Calculated properties

With TPSS, we obtain for Br3FI4 (space group Imm2) (remark: doubtful: it includes the strain energy of another functional's geometry) an energy of mixing from IBr and IF in the Cmcm structure of -7.867 meV/atom.
With GGA-PBEsol, we obtain for AgAs2LiSr2 (space group P-6m2) a formation energy of -0.92 eV per atom.
With SevenNet-l3i5 (machine-learned potential), we obtain for ordered AgIn0.5Ga0.5 (space group P4/mmm) a volume of 19.5 Å³ per atom.
With LDA, we obtain for ScSeF (space group P4/nmm) an electron effective mass of 0.49 electron masses.
Calculations on LiScTe2 (space group P-3m1) with GGA-PBEsol (remark: without LO-TO splitting) yield a highest zone-center phonon of 317 cm⁻¹.
Calculations on AgScYZn (space group P4mm) with PET-MAD-S 1.6 (machine-learned potential) yield a formation energy of -0.35 eV per atom.
With GGA-PBEsol, we obtain for Al4MgSr (space group P6/mmm) a bulk modulus of 47 GPa.
Calculations on HfMoPtS6 (space group P3m1) with rVV10 yield a density of states within about 0.2 eV of the Fermi level of 0.206 states/eV per atom, a shear modulus (Hill average) of 30.28 GPa, a Young's modulus (Hill average) of 74.75 GPa, an elastic constant C11 of 151.7 GPa, an elastic constant C12 of 36.85 GPa and an elastic constant C13 of 18.51 GPa.
With optB88-vdW, we obtain for ordered MnCdS0.5Se1.5 (space group R3m) (remark: not the ground state) a density of states within about 0.2 eV of the Fermi level of 0.268 states/eV per atom, a spin polarisation near the Fermi level of 43.91 % and a largest spin moment on one atom of 4.306 μB.
Calculations on S2Zr (space group R-3m) ((0001) plane strained biaxially by +1%, remaining dimensions unchanged) with HSE06+D3(BJ) yield a lowest optical phonon at the zone centre (negative if imaginary) of 25.44 cm⁻¹.
Calculations on Fe2CoMn2Ni (space group P4mm) with MACE-MPA-0 (machine-learned potential) yield a bulk modulus of 165 GPa.
With MS-B86bl, we obtain for Au6CdPd (space group I4/mmm) a volume of 17.0 Å³ per atom.
Calculations on Pt2CuAl (space group P4/mmm) with EAM (force field) (remark: doubtful: it relaxed to a cell whose proportions differ from the given one's by over 8%) yield a volume of 14.0 Å³ per atom.
Calculations on K2Na2Te4Ti (space group C222) ((100) plane strained biaxially by +2%, remaining dimensions unchanged) with r²SCAN (remark: without LO-TO splitting) yield a highest zone-center phonon of 288 cm⁻¹.
Calculations on F2SSr2 (space group I4/mmm) with r2SCAN+D4 yield a mean electronic relative permittivity of 3.411, a long-wavelength refractive index (mean over directions) of 1.847 and a birefringence (extraordinary less ordinary index) of -0.113.
Calculations on O6ScSn2Ta (space group Amm2) with LAK (remark: doubtful: it includes the strain energy of another functional's geometry) yield a formation energy of -2.60 eV per atom.
With LDA, we obtain for 3R-CuInO2 a calculated band gap of 0.58 eV.
Calculations on GaRuSc (space group Imma) with HSE06 (remark: doubtful: it includes the strain energy of another functional's geometry) yield a formation energy of -0.68 eV per atom.
Calculations on FeCu4S4 (space group I-42m) (at 3 GPa) with r²SCAN yield a calculated band gap of 0.00 eV.
With GGA-PBEsol, we obtain for KLuS2 (space group R-3m) (cell parameters taken from KInS2) a calculated band gap of 2.02 eV. As measured, KLuS2 (R-3m) has an optical gap of 4.03 eV (at room temperature, by photoluminescence excitation, on Eu-doped single-crystalline platelets).
With HSE12, we obtain for Co2HfGa (space group P4/mmm) a density of states within about 0.4 eV of the Fermi level of 0.278 states/eV per atom.
With GGA-PBEsol, we obtain for AgNi2VS4 (space group P-42m) (+1.2% uniaxial strain along [110]) (remark: without LO-TO splitting) a highest zone-center phonon of 446 cm⁻¹.
With HSE12+SOC, we obtain for Al2I2SSe (space group P-1) a calculated band gap of 3.02 eV.
Calculations on PdTiZr (space group P4/nmm) ((001) in-plane biaxial strain of -0.8%) with GGA-PBEsol yield a density of states within about 0.2 eV of the Fermi level of 0.889 states/eV per atom, an energy relative to the unstrained cell of 1.060 meV/atom and a mean in-plane stress, positive in tension of -0.560 GPa.
Calculations on Nb2S8TaW (space group P3m1) with HSE06+D3(BJ) yield a formation energy of -1.19 eV per atom.
Calculations on AsBSi2 (space group I-42d) ((001) plane strained biaxially by +1.5%, remaining dimensions unchanged) with HSE06 yield a mean distance to the nearest neighbour of 2.133 Å, a shortest distance from As to its first shell of neighbours of 2.407 Å and a longest distance from As to its first shell of neighbours of 2.407 Å.
Calculations on Be3PbS3Se (space group P3m1) with r²SCAN yield a calculated band gap of 0.36 eV.
With GGA-PBEsol, we obtain for Al4AuMg (space group C2/m) a volume of 16.8 Å³ per atom.
Calculations on Cr2Ta (space group Fd-3m) (uniaxial strain ε = +1% along [111]) with GGA-PBEsol yield a calculated band gap of 0.00 eV.
With HSE06, we obtain for CuSnF6 (space group P-1) (-4.5% uniaxial strain along [010], other dimensions held) a largest spin moment on one atom of 0.866 μB, an energy relative to the unstrained cell of 3.251 meV/atom and a uniaxial stress, positive in tension of -1.650 GPa.
Calculations on Ba2Ag2Al (space group Immm) (on the lattice of Sr2Ag2Al) with GGA-PBEsol yield a lowest optical phonon at the zone centre (negative if imaginary) of 67.05 cm⁻¹.
With HISS, we obtain for Co2NiPt (space group I4/mmm) a lowest optical phonon at the zone centre (negative if imaginary) of 134.3 cm⁻¹.